compound & symmetry & case & method & remark & result & experimental value \\
\hline
(Ga, Ta) co-doped rutile TiO$_2$ with 4 Ga and 4 Ta on Ti sites in 8 formula units & - & zero-stress geometry in P$\bar{4}$21m, lowest-energy atomic arrangement found, directions of the perfect rutile cell, taking a ≤ b & r²SCAN+rVV10 & not checked against measurements & unit-cell dimension a 4.625 Å; lattice parameter b 4.625 Å; length of lattice vector c 3.030 Å; V/f.u. 32.40 Å^3 & - \\
Ca$_2$CdPd$_2$ & Immm & c > b > a & r²SCAN & - & unit cell dimension a 4.464 Å; lattice parameter b 5.892 Å; length of lattice vector c 8.606 Å & a = 4.446, b = 5.902, c = 8.631 Å (Guinier powder X-ray diffraction, on the paper's own axes) \\
polar Pca2₁ ZrO$_2$ containing La on 6.25% of cation sites together with compensating O-site vacancies on 1.56% of O sites & - & (001) film, equibiaxial strain +2%, one SQS realization, cell contents Zr$_{30}$La$_2$O$_{63}$ & LDA & not checked against measurements & a-axis length 5.344 Å; lattice constant b 5.142 Å; unit-cell dimension along the c axis 5.008 Å & - \\
perovskite (CaTiO$_3$)_8 cell with 1 H inserted interstitially and Ga occupying 1 of the Ti positions & - & most favorable arrangement found, cell and ions relaxed, space group P1, referred to pseudo-cubic axes a ≤ b ≤ c & PBEsol & not checked against measurements & unit-cell dimension a 3.806 Å; lattice parameter b 3.814 Å; length of lattice vector c 3.822 Å; V/f.u. 55.46 Å^3; average inter-octahedral bond angle at the shared anions 152.8 degrees; maximum deviation of the cell angles from 90° 1.4 degrees & - \\
perovskite BaTiO3 with 7 Zr for Ti in 8 formula units & - & one quasi-random cell, stress-free, space group R-3, pseudocubic axes a ≤ b ≤ c & LDA & not checked against measurements & unit-cell dimension a 4.121 Å; lattice parameter b 4.121 Å; length of lattice vector c 4.121 Å; V/f.u. 70.00 Å^3; average inter-octahedral bond angle at the shared anions 171.7 degrees; maximum deviation of the cell angles from 90° 0.1 degrees & - \\
polar Pca2₁ Hf$_{0.5}$Zr$_{0.5}$O$_2$ containing Gd on 6.25% of cation sites together with compensating O-site vacancies on 1.56% of O sites & - & (111) film, equibiaxial strain -1%, one SQS realization, cell contents Hf$_{15}$Zr$_{15}$Gd$_2$O$_{63}$ & LDA & not checked against measurements & a-axis length 5.184 Å; lattice constant b 5.000 Å; unit-cell dimension along the c axis 5.038 Å & - \\
polar orthorhombic (Pca21) ZrO$_2$ with Ti on 9.38% of the cation sites & - & zero external stress, random alloy modelled by one Zr$_{29}$Ti$_3$O$_{64}$ SQS & r²SCAN+rVV10 & not checked against measurements & a-axis length 5.275 Å; lattice constant b 5.030 Å; unit-cell dimension along the c axis 5.065 Å & - \\
perovskite SrTiO$_3$:N,F (1 N_O + 1 F_O per 4 f.u.) & - & most stable of the arrangements considered, mechanically free, symmetry Pm, pseudocubic a, b, c from shortest to longest & r²SCAN+rVV10 & not checked against measurements; functionals give different space groups & unit-cell dimension a 3.883 Å; lattice parameter b 3.896 Å; length of lattice vector c 3.974 Å; V/f.u. 60.13 Å^3; average inter-octahedral bond angle at the shared anions 170.3 degrees & - \\
(Mg, Hf)-codoped w-GaN with Mg on 8.33% and Hf on 8.33% of cation sites & - & (0001) film, equibiaxial strain -2%, one SQS realization, cell contents Ga$_{40}$Mg$_4$Hf$_4$N$_{48}$ & r²SCAN+rVV10 & not checked against measurements & a-axis length 3.164 Å; unit-cell dimension along the c axis 5.258 Å & - \\
hexagonal AlN (layered, sheets fixed flat) with an average B cation-site occupancy of 25% and the dopants limited to every second layer perpendicular to c & - & no applied stress or strain, modeled with an Al$_{36}$B$_{12}$N$_{48}$ cell & PBEsol & not checked against measurements & a-axis length 3.264 Å; unit-cell dimension along the c axis 4.028 Å & - \\
polar Pca2₁ HfO$_2$ containing Y on 12.5% of cation sites together with compensating O-site vacancies on 3.12% of O sites & - & zero external stress, random alloy modelled by one Hf$_{28}$Y$_4$O$_{62}$ SQS & HSE06 & not checked against measurements & a-axis length 5.257 Å; lattice constant b 5.072 Å; unit-cell dimension along the c axis 5.122 Å & - \\
layered hexagonal phase of GaN with a dysprosium cation fraction of 16.7%, constrained to stay flat & - & zero external stress, random alloy modelled by one Ga$_{40}$Dy$_8$N$_{48}$ SQS & r²SCAN+rVV10 & not checked against measurements & a-axis length 3.419 Å; unit-cell dimension along the c axis 4.756 Å & - \\
perovskite compound KTaO$_3$ & - & Amm2 phase, (001) film biaxially strained by +2%, pseudocubic setting with a ≤ b & PBEsol & not checked against measurements & unit-cell dimension a 4.066 Å; lattice parameter b 4.066 Å; length of lattice vector c 3.951 Å; V/f.u. 65.33 Å^3; average inter-octahedral bond angle at the shared anions 173.6 degrees & - \\
polar Pca2₁ HfO$_2$ containing Sc on 12.5% of cation sites together with compensating O-site vacancies on 3.12% of O sites & - & (001) film, equibiaxial strain +2%, one SQS realization, cell contents Hf$_{28}$Sc$_4$O$_{62}$ & r²SCAN & not checked against measurements & a-axis length 5.325 Å; lattice constant b 5.141 Å; unit-cell dimension along the c axis 5.016 Å & - \\
wurtzite GaN with Sr on 4.17% of the cation sites and Ti on 4.17% of the cation sites & - & stress-free, one quasi-random Ga44Sr2Ti2N48 cell & r²SCAN & not checked against measurements & a-axis length 3.222 Å; unit-cell dimension along the c axis 5.221 Å & - \\
(Zn, Ta)-codoped w-GaN with Zn on 33.3% and Ta on 16.7% of cation sites & - & zero external stress, random alloy modelled by one Ga$_{24}$Zn$_{16}$Ta$_8$N$_{48}$ SQS & r²SCAN & not checked against measurements & a-axis length 3.267 Å; unit-cell dimension along the c axis 5.224 Å & - \\
layered hexagonal (held flat) GaN with Ca on 4.17% of the cation sites and Ti on 4.17% of the cation sites & - & stress-free, one quasi-random Ga44Ca2Ti2N48 cell & PBEsol & not checked against measurements & a-axis length 3.344 Å; unit-cell dimension along the c axis 4.677 Å & - \\
rock salt ZnO with Li on 4.17% of the cation sites and In on 4.17% of the cation sites & - & stress-free, one quasi-random Zn44Li2In2O48 cell & r²SCAN+rVV10 & not checked against measurements & a-axis length 4.267 Å & - \\
zb-GaN:Sc with Sc on 25% of cation sites & - & zero external stress, random alloy modelled by one Ga$_{36}$Sc$_{12}$N$_{48}$ SQS & PBEsol & - & a-axis length 4.586 Å & - \\
rock salt GaN with Be on 8.33% of the cation sites and O on 8.33% of the anion sites & - & stress-free, one quasi-random Ga44Be4N44O4 cell & r²SCAN & not checked against measurements & a-axis length 4.212 Å & - \\
(Al, Ta) co-doped rutile TiO$_2$ with 1 Al and 1 Ta on Ti sites in 8 formula units & - & epitaxial (001) film at a biaxial strain of +2%, most stable of the arrangements tested, Cm phase, in the ideal rutile frame with a ≤ b & LDA & not checked against measurements & unit-cell dimension a 4.642 Å; lattice parameter b 4.642 Å; length of lattice vector c 2.895 Å; V/f.u. 31.19 Å^3; maximum deviation of the cell angles from 90° 0.3 degrees & - \\
cubic rocksalt (B1) GaN with calcium and hafnium substituting 4.17% and 4.17% of the cations, respectively & - & zero external stress, random alloy modelled by one Ga$_{44}$Ca$_2$Hf$_2$N$_{48}$ SQS & r²SCAN+rVV10 & not checked against measurements & a-axis length 4.259 Å & - \\
BiLi & P4/mmm & - & RPBE & - & unit cell dimension a 3.3991 Å; length of lattice vector c 4.2962 Å & a = 3.368, c = 4.256 Å (CuAu (L1_0) type, room-temperature modification, 2-atom tetragonal cell) \\
RP-type layered perovskite Sr$_2$TiO$_4$ & - & epitaxial (001) film at -0.5% misfit strain, I4/mmm symmetry, axes referred to the undistorted Ruddlesden-Popper cell, a ≤ b & LDA & not checked against measurements & unit-cell dimension a 3.815 Å; lattice parameter b 3.815 Å; length of lattice vector c 12.418 Å; V/f.u. 90.38 Å^3; average inter-octahedral bond angle at the shared anions 180.0 degrees & - \\